Computed values

At the r2SCAN50+SOC level, Cs2HgGeSe4 [I-42m] (-3.6% uniaxial strain along [110]) shows a calculated minimum direct band gap of 4.689 eV. At the HISS level, GaIn3ScN5 [R3m, rhombohedral] ((0001)-plane biaxial strain: -0.75%) shows a calculated minimum direct band gap of 2.205 eV, a ΔE vs. the undeformed cell of 1.682 meV atom⁻¹ and an average in-plane stress (σxx + σyy)/2 (tensile > 0) of -2.573 GPa. According to GGA-PBEsol, AlSiP [P3m1, trigonal] has a calculated minimum direct band gap of 1.850 eV. According to r²SCAN, CaTa2O6 (calcium metatantalate) [P4/mmm, tetragonal] has a calculated minimum direct band gap of 3.277 eV. At the RS-DDH level, HgK2SiS3Se [Cm, monoclinic] shows a calculated minimum direct band gap of 2.892 eV. According to optPBE-vdW, ZnAu2SiSe2S2 [C2, monoclinic] (remark: doubtful: this method may have relaxed the cell to another structure than the given one) has a calculated minimum direct band gap of 1.842 eV. According to DD-r2SCANH, ordered Ga0.25Al0.75N [P3m1, trigonal] (+2.4% uniaxial deformation along [0001], cell otherwise fixed) has a calculated minimum direct band gap of 5.133 eV. As measured, Ga0.25Al0.75N (alloy, P63mc) has a band gap of 5.2 eV (film, doped, 295 K, photoluminescence). At the DFT-LDA level, CaMg2Ga2N4 [Cm] (on the lattice of CaMg2Al2N4) shows a calculated minimum direct band gap of 1.950 eV. According to HSE, TiSi4C5 [Imm2, orthorhombic] has a calculated minimum direct band gap of 2.068 eV. According to RS-DDH, c-boron phosphide has a calculated minimum direct band gap of 4.162 eV. As measured, BP (F-43m) has a smallest direct gap of 4.25 eV (film, photo- and electroreflectance). According to B3LYP, AlIn2Sb3 [Imm2, orthorhombic] has a calculated minimum direct band gap of 1.028 eV. At the HSE06+D3 level, BiTlCl6 [P312, trigonal] (cell parameters taken from InBiCl6) shows a calculated minimum direct band gap of 3.406 eV. At the HSE level, CdHg2Zn2Te5 [R3m] shows a calculated minimum direct band gap of 0.745 eV. According to HSE, B2PAs [P-4m2, tetragonal] (at a pressure of 8 GPa) has a calculated minimum direct band gap of 1.948 eV. According to HSE, CdLiNaO2 [P3m1, trigonal] has a calculated minimum direct band gap of 2.461 eV. According to HSE12s, CdAg2GeSe2Te2 [Fmm2, orthorhombic] has a calculated minimum direct band gap of 0.572 eV. According to HSE, Al3InP3As [P3m1, trigonal] has a calculated minimum direct band gap of 2.354 eV. At the LDA+U level, CsZnInBr2Cl4 [C2] shows a calculated minimum direct band gap of 3.359 eV. At the HSE12+SOC level, ZrAgKF6 [P312, trigonal] (at a pressure of 20 GPa) shows a calculated minimum direct band gap of 5.154 eV. According to TPSSh, AlInSc2N4 [P4mm, tetragonal] (under biaxial strain of +2.25% in the (001) plane, other dimensions fixed) has a calculated minimum direct band gap of 1.194 eV. According to TASK, Sr2ZnPBi [P21/m, monoclinic] has a calculated minimum direct band gap of 1.426 eV. At the HSE level, ordered Ga2Te1.5Se1.5 [P1, triclinic] (at a pressure of 8 GPa) shows a calculated minimum direct band gap of 1.680 eV. At the HSE level, GaPtHfLi [F-43m, cubic] shows a calculated minimum direct band gap of 2.596 eV, a hole effective mass (harmonic mean over directions) of 0.539 m_e, a G_Hill of 80.72 GPa, an E_Hill of 205.3 GPa, a c11 of 210.4 GPa and a c12 of 119.8 GPa. According to r²SCAN, Ba4Hf3TiO12 [Amm2] has a calculated minimum direct band gap of 3.598 eV.